formula & space group & method & spin moment at the Ni site [Bohr magnetons] & experimental value \\
\hline
Ba2NiWO6 & Fm-3m & optB88-vdW & 1.55 & ordered moment 2.3 μB (perovskite, for Ni, neutron diffraction) \\
6H-B Ba$_{3}$NiSb$_{2}$O$_{9}$ & - & PBE0 & 1.70 & - \\
nickel (Ni) & - & GGA-PBE & 0.68 & ordered moment 0.6 μB (for Ni, reduced to saturation at 0 K) \\
γ′-trinickel aluminide & - & revPBE+D3 & 0.27 & ordered moment 0.075 μB (cubic Cu3Au type (L1_2), for Ni, magnetisation) \\